Computed values

With DFT-HSE06, we obtain for Cl2KTl [#123] a calculated minimum direct energy gap of 3.38 eV.
In the lab, FeGeO3 (C2/c) shows a volume of 11.36 Å³/atom (diffraction). Calculations on FeGeO3 [#2] with DFT-r2SCAN yield a mean atomic volume of 10.1 Å^3/atom.